In experiments on Ga1.5Al0.5O3 (alloy, monoclinic beta, C2/m), the band gap is 5.15 eV (film, XPS energy loss onset). rVV10 predicts that monoclinic ordered Ga1.5Al0.5O3 (Cm) (10 GPa) has a calculated smallest direct gap of 2.761 eV. Measurements on O2Si (P42/mnm) at ambient pressure find an optical gap of 8.75 eV (single crystal, 290 K, optical absorption threshold). DFT-PBE predicts that rutile-type O2Si (12 GPa) has a calculated smallest direct gap of 5.639 eV. GW (G0W0 from PBE) gives cubic Br3CsPb (Pm-3m) (under biaxial strain of -1% in the (111) plane) a calculated smallest direct gap of 2.767 eV. PBE0 predicts that trigonal ordered CuGa0.5Al0.5O2 (P-3m1) (ε = +1% along [11-20], all other strain components zero) has a calculated smallest direct gap of 4.648 eV. DFT-HSE06 predicts that double perovskite AgBa2IO6 (3 GPa) has a calculated smallest direct gap of 1.052 eV. In the lab, BaSnO3 (Pm-3m) shows a smallest direct gap of 3.5 eV (single crystal, onset of direct absorption, approximate, ellipsometry). TPSS gives cubic BaSnO3 (Pm-3m) a calculated smallest direct gap of 1.615 eV. DFT-r2SCAN predicts that Al2InGa3As6 (P31m) has a calculated smallest direct gap of 0.899 eV. PBE+D2 predicts that tetragonal F2Na4Se2Sr (P4/mmm) has a calculated smallest direct gap of 1.547 eV. In the lab, unstrained HfO2 (phase not stated) shows a smallest direct gap of 5.9 eV. HSE06@PBE gives tetragonal HfO2 (P42/nmc) (under biaxial strain of -2% in the (110) plane) a calculated smallest direct gap of 6.422 eV. DFT (LDA) predicts that cubic ordered Sn0.5Si0.5O2 (F-43m) has a calculated smallest direct gap of 2.564 eV. PBE0@PBE predicts that trigonal Cl9Rb3Sb2 (P321) (same cell size and shape as Cs3Sb2Cl9) has a calculated smallest direct gap of 3.858 eV. Experimentally, unstrained CSi (3C, F-43m) has a smallest direct gap of 5.8 eV (X5v-X1c critical point transition, assigned with band calculation, reflectivity). WC gives 6H-CSi (under biaxial strain of +4.5% in the (0001) plane) a calculated smallest direct gap of 2.868 eV. HSE06@PBE predicts that Y2TaNbO8 (Pnc2) has a calculated smallest direct gap of 5.110 eV. In experiments on unstrained MgO (rock salt, Fm-3m), the band gap is 7.7 eV. HSE06@PBE gives h-MgO (P63/mmc) (+0.75% uniaxial strain along [0001]) a calculated smallest direct gap of 4.829 eV. When unstrained Li3O4P (γ, Pnma) is measured, the band gap is 8.0 eV (single crystal). DFT-PBE predicts that beta-Li3O4P (Pmn21) (+0.8% uniaxial strain parallel to [001]) has a calculated smallest direct gap of 5.983 eV. DFT-r2SCAN gives rhombohedral C7Si6Sn (R3m) ((0001) biaxial strain, ε_∥ = +3%, ε_⊥ = 0) a calculated smallest direct gap of 2.846 eV. GW (G0W0 from PBE) predicts that SnGeSi6 (P-42m) (at 0.5 GPa) has a calculated smallest direct gap of 0.544 eV. Measurements on NaBiS2 (alloy, Fm-3m) find a band gap of 1.4 eV (nanostructure, optical absorption). DFT-PBE gives NaBiS2 (R-3m) a calculated smallest direct gap of 1.620 eV. PBE0 gives orthorhombic ordered Hf0.5Ti0.5O2 (Pmmm) (+1.5% uniaxial strain parallel to [010]) a calculated smallest direct gap of 4.182 eV. PBE+D3(BJ) predicts that tetragonal ordered Cs0.5Rb0.5Br (P4/mmm) has a calculated smallest direct gap of 4.106 eV. WC predicts that Al2PAs (R3m) (+3.6% biaxial strain in the (0001) plane, other dimensions held) has a calculated smallest direct gap of 1.581 eV. DFT-r2SCAN predicts that orthorhombic AlB3N4 (Imm2) has a calculated smallest direct gap of 3.502 eV. DFT-r2SCAN gives monoclinic O6PbSnSr2 (C2/m) a calculated smallest direct gap of 1.240 eV. In the lab, unstrained ClCs (Pm-3m) shows a band gap of 8.3 eV. HSE06@PBE predicts that rock-salt ClCs (Fm-3m) ((001) biaxial strain, ε_∥ = +2%, ε_⊥ = 0) has a calculated smallest direct gap of 6.193 eV. r2SCAN0 predicts that rhombohedral ordered Hg0.5Zn0.5S0.5Se0.5 (R3m) (under biaxial strain of +3% in the (0001) plane) has a calculated smallest direct gap of 1.566 eV. mBJ gives Sc2InAlN4 (Pmmm) (-1.5% biaxial strain in the (001) plane) a calculated smallest direct gap of 1.810 eV. HSE06@PBE gives orthorhombic C2Li4N3P (Amm2) (+1.2% uniaxial strain parallel to [001]) a calculated smallest direct gap of 3.023 eV. MS2 gives orthorhombic ordered Mg0.5Cd0.5GaAlO4 (Imm2) a calculated smallest direct gap of 3.064 eV. Measurements on unstrained Se (P3221) find a smallest direct gap of 1.95 eV (at an unstated temperature). DFT (LDA) gives trigonal Se (P3221) (-1% uniaxial strain along [0001]) a calculated smallest direct gap of 0.509 eV. DFT-PBEsol gives monoclinic Ge6SeSnTe6 (Cm) a calculated smallest direct gap of 0.430 eV. rSCAN predicts that trigonal ordered W0.5Mo0.5S1.5Se0.5 (P3m1) (under biaxial strain of +1.6% in the (0001) plane) has a calculated smallest direct gap of 0.983 eV. GW (G0W0 from PBE) gives half-Heusler TaFeSb (F-43m) a calculated smallest direct gap of 1.062 eV.